Calculated properties

Formula; Symmetry; Case; Method; Average volume per atom [Å³ per atom]; experimental value
ZnAl2GeN4; I-42m; -; r2SCAN+rVV10; 11; -
Cu2Ga2Te3S; Fmm2; -; r2SCAN+rVV10; 25; -
monoclinic Fe₅Ga₃Ge₂; C2/m, no. 12; -; r²SCAN; 13; -
trigonal Er₃CSe₂; P3̄m1, no. 164; -; r²SCAN; 20; -
MgVO2; R-3m; -; r2SCAN+U; 10; -
hexagonal Pr₂NI; P6₃/mmc, no. 194; -; r²SCAN; 25; -
hexagonal Cr₄ZnGaC₂; P6̄m2, no. 187; NM calculation; r²SCAN; 11; -
Ga2Te3; Cc; -; HSEsol; 31; -
Ag5Hg4P8Cl5; C2/m; -; r2SCAN+rVV10; 22; -
monoclinic AlTi₂O₅; C2/m, no. 12; -; HSE06; 11; -
orthorhombic Sr₂CaWO₆; Pmmn, no. 59; -; r²SCAN; 14; Sr2CaWO6 (P21/c): volume = 13.84 Å³/atom (293 K, diffraction)
tetragonal Y₅GaSn₂; I4/mcm, no. 140; -; r²SCAN; 27; -
rhombohedral PdSnSe₂; R3̄m, no. 166; -; r2SCAN+rVV10; 21; -
BaRhBi; C2/m; -; PBEsol; 29; -
PdAuTe4; P-3m1; -; r²SCAN; 25; -
CrSiS3; R-3; -; r2SCAN+rVV10; 19; -
hexagonal Y₃Mg₂Cu₃; P6₃/mcm, no. 193; -; r²SCAN; 21; -
Mn2Fe3Al4; I4/mmm; no spin; r²SCAN; 11; -
rhombohedral Ba₄TiO₆; R3̄c, no. 167; -; r²SCAN; 17; -
monoclinic Sc₄SbS₂; C2/m, no. 12; -; r²SCAN; 22; -
BaAg4Te3; Cmcm; -; r2SCAN+rVV10; 28; -
cubic Nb₃Al₃C; Fd3̄m, no. 227; -; r²SCAN; 15; -
orthorhombic SrLaGa₃O₇; Cmm2, no. 35; -; r²SCAN; 14; -
tetragonal Nd₃Co₂B₂N₃; I4/mmm, no. 139; -; r²SCAN; 13; -
tetragonal LiPN₂; I4̄2d, no. 122; -; HSE06; 9; volume = 9.31 Å³/atom (diffraction)
monoclinic Rh₄GeSb₃; Pm, no. 6; -; r²SCAN; 18; -
high-temperature V₃O₅; -; -; r²SCAN; 10; volume = 10.17 Å³/atom (diffraction)
orthorhombic SrNb₆O₁₆; Amm2, no. 38; -; HSE06; 13; -
hexagonal LiBa₂Cu; P6₃/mmc, no. 194; -; vdW-DF3-opt2; 37; -
ReO3-type CaHfF₆; -; -; r²SCAN; 19; -
rhombohedral CuScO₂; -; -; PBEsol; 13; volume = 12.75 Å³/atom (diffraction)
cubic Y₃MgN; Pm3̄m, no. 221; -; r²SCAN; 23; -